Simulation summary

Li3GaAl2O6 [C2/m]; hybrid DFT (HSE06); computed band gap 7.19 eV
perovskite-type CeRh3B; DFT (PBEsol); E_form -0.73 eV per atom
Ru2VGa [Cmcm]; DFT (r2SCAN); magnetization M 0.00 μB/atom
Hf2GeP [P6_3/mmc]; r2SCAN, from the Fermi surface; mean plasma energy ħω_p 3.86 eV
LiCuO [Cmme]; r2SCAN, averaged at 300 K; average hole effective mass 0.866 m_e
LiCH3S [P21/m]; r2SCAN+D4; conduction-band density of states effective mass 0.60 m_e; smallest splitting between the lowest and next conduction bands near the conduction band minimum 1.43 eV; effective electron mass mn* in the direction of lowest mass 0.55 m_e; heaviest principal electron mass 0.69 m_e; interband spacing to the next-higher band at the electron band edge 1.57 eV; DOS effective mass md* for holes 2.41 m_e
beta-strontium dibromide [Fm-3m]; DFT (r2SCAN); clamped-ion permittivity ε∞ computed with the r2SCAN functional 3.13
NaCuH3 [Pm-3m]; DFT (r2SCAN); magnetization M 0.00 μB/atom
MoCoB4 [P-6m2]; DFT (r2SCAN); magnetization M 0.00 μB/atom
NaLi3(BF4)4 [P2/m]; DFT (PBEsol); E_form -2.98 eV per atom
BaAc2Te4 [I-42d]; r2SCAN+rVV10; magnetization M 0.00 μB/atom
hexagonal yttrium disilicide; DFT (r2SCAN); lowest intraband plasma frequency over all polarization directions 5.30 eV; maximum plasma frequency over all directions 7.82 eV; square root of the Fermi-surface average of v_F² 7.71 10⁵ m/s; resistivity–mean free path product 8.1 10⁻¹⁶ Ω m²; best-axis ρλ product 6.8 10⁻¹⁶ Ω m²; worst-axis ρλ product 12.9 10⁻¹⁶ Ω m²
Li2AgAl [Fm-3m]; DFT (r2SCAN); V/N 15.1 A^3/atom; vs measured: Li2AgAl (F-43m): volume = 16.00 Å³/atom (diffraction)
V4MoO13 [Pmm2]; DFT (r2SCAN); E_form -2.37 eV per atom
BaZn4 [I4/mmm]; DFT (r2SCAN); volumetric mass density 6.07 g/cm^3; E_coh per atom 1.78 eV per atom; DOS(EF) 0.667 per eV per atom
KLiO [Cmce]; hybrid DFT (HSE06); computed band gap 4.13 eV
K2LiGaF6 [Fm-3m]; DFT (r2SCAN); volumetric mass density 3.59 g/cm^3; formation energy with respect to competing phases -33 meV/atom; E_coh per atom 4.26 eV per atom
KLaSnSe3 [Pnma]; DFT (r2SCAN); effective mass of electrons 0.36 m_e
PdCuH2 [P4/mmm]; DFT (r2SCAN); V/N 8.0 A^3/atom
Mo3Se2S4 [Cmcm]; an independent-particle absorption spectrum (r2SCAN+rVV10, shifted to HSE06's gap); birefringence value (Δn) at λ = 589 nm 1.810; index of refraction at 589 nm 4.49; computed absorption onset offset E_onset − Eg 0.70 eV
Be3AsP [Cc]; r2SCAN+rVV10; E_form -0.25 eV per atom
RhCd [Pm-3m]; DFT (r2SCAN); magnetization M 0.00 μB/atom
LaHoZn2 [Fm-3m]; DFT (PBEsol); isochoric thermal pressure coefficient γV at 300 K calculated with PBEsol 2.16 MPa/K; absolute value of the thermal pressure coefficient at 300 K (PBEsol) 2.16 MPa/K
BaCd2GeSi [I4mm]; DFT (PBEsol); electrical resistivity due to phonon scattering at 300 K along the least resistive direction 33.55 micro-ohm cm; ratio of the largest to the smallest principal resistivity 1.10; phonon contribution to the electrical resistivity at 77 K (Ziman formula) 6.82 micro-ohm cm; phonon-limited temperature coefficient of resistivity α (300 K) 0.35 % per K; electron mean free time in the Drude model at 300 K 11.7 fs; ħω_p (PBEsol) 3.47 eV
caesium sulphide [P-3m1]; r2SCAN+rVV10; magnetization M 0.00 μB/atom
Ca3N2H4 [R-3m]; r2SCAN+rVV10; computed minimum direct band gap 2.95 eV
ZrHCl [R-3m]; r2SCAN+rVV10; magnetization M 0.00 μB/atom
NaPH2S4 [P2_1]; r2SCAN+rVV10; E_form -0.48 eV per atom
BaMgF4 [Cmc21]; DFT (r2SCAN); static dielectric constant 10.6; vs measured: BaMgF4 (Cmc21): static permittivity = 10 (film)
BaCaPBr [R3m]; at 0 K, r2SCAN+rVV10; maximum clamped Pockels coefficient r^S 5.46 pm/V; clamped n³r along the optimal direction 67.6 pm/V; maximum ratio of clamped n³r to the dielectric constant in the field direction 5.42 pm/V
Ca2Ti3O8 [R-3m]; DFT (r2SCAN); V/N 12.3 A^3/atom
NiSiS [Pca21]; DFT (r2SCAN); static dielectric constant 25.6